crystal & symmetry & system & lab value & method & remark & atomic volume [A^3/atom] \\
\hline
CuAl5 & P-3m1 & - & - & MACE-MPA-0 (machine-learned potential) & - & 16 \\
Li2Co3NbO8 & P6_3mc & [11-20] axis strained uniaxially by +1.2% & - & DFT (PBE) & - & 10 \\
MnPtCoNi5 & Pmmm & - & - & SevenNet-0 (machine-learned potential) & - & 12 \\
Sr2NbTiO6 & P4/mmm & - & - & DFT-LDA & - & 12 \\
Sn3P4 & P6_3/m & - & - & DFT (PBE) & - & 30 \\
AuIn2Sn2Sb & R3m & - & - & DFT (PBEsol) & - & 27 \\
Ga6NP3Sb2 & P3m1 & - & - & DFT (PBE) & - & 22 \\
Fe2Ni & P-3m1 & - & - & DFT (PBEsol) & - & 11 \\
YSc2In2N5 & Imm2 & biaxially strained by -1% in the (001) plane & - & MACE-MPA-0 (machine-learned potential) & - & 13 \\
ordered Ga0.125Al0.875As & P-4m2 & biaxially strained by +2% in the (001) plane & - & r2SCAN meta-GGA & - & 23 \\
3C-SiC & - & - & volume 10.35 Å³/atom (diffraction) & DFT (PBE) & - & 11 \\
InGa6AlN8 & P-42m & -1.2% biaxial strain in the (001) plane & - & GFN1-xTB (tight binding) & - & 13 \\
Si7Ge3Sn4 & R3m & - & - & MACE-MPA-0 (machine-learned potential) & - & 25 \\
HfNbSn2Se8 & Cm & - & - & DFT-LDA & - & 24 \\
ordered Ga0.5Al0.5P & Pmn2_1 & - & - & SevenNet-l3i5 (machine-learned potential) & - & 21 \\
MgZn2O3 & Imm2 & - & - & vdW-DF2 & - & 13 \\
ordered W0.5Mo0.5SeTe & P-6m2 & biaxially strained by -0.5% in the (0001) plane & - & rev-vdW-DF2 & - & 23 \\
CsAlH4 & I-4m2 & - & - & DFT (PBE) & doubtful & 20 \\
Ag6AlBi & Pmm2 & - & - & PET-MAD-S 1.6 (machine-learned potential) & - & 19 \\
W2TiIrO8 & Cmm2 & - & - & AM05 & - & 11 \\
LiCdPO4 & I-4 & - & LiCdPO4 (Pna21): volume 11.54 Å³/atom (diffraction) & DFT (PBE) & - & 14 \\
Ba2HfO4 & I4/mmm & [001] axis strained uniaxially by -1% & - & DFT (PBE) & - & 17 \\
Mg3SbH3 & Pm-3m & - & - & DFT (PBEsol) & - & 20 \\
Al2B3P5 & R3m & - & - & DFT (PBEsol) & - & 15 \\